Computed values

- AgAsSe2 (space group R-3m), at 1 GPa: PBEsol computed VBM–CBM gap 0.00 eV [experiment: AgAsSe2 (rocksalt (B1), Fm-3m) at ambient pressure: band gap = 0.9 eV]
- Ruddlesden–Popper KLaTiO4, under 2.5 GPa pressure: AM05 computed VBM–CBM gap 2.51 eV [experiment: KLaTiO4 (P4/nmm) at ambient pressure: band gap = 4.09 eV (powder)]
- fluorite-type nickel disilicide, under uniaxial strain of +1.2% in the [001] direction: LDA computed VBM–CBM gap 0.00 eV
- OsSi (space group Pm-3m), +4.5% shear strain between [110] and [001]: optB88-vdW computed VBM–CBM gap 0.00 eV [experiment: unstrained OsSi (cubic, P213): band gap = 0.34 eV]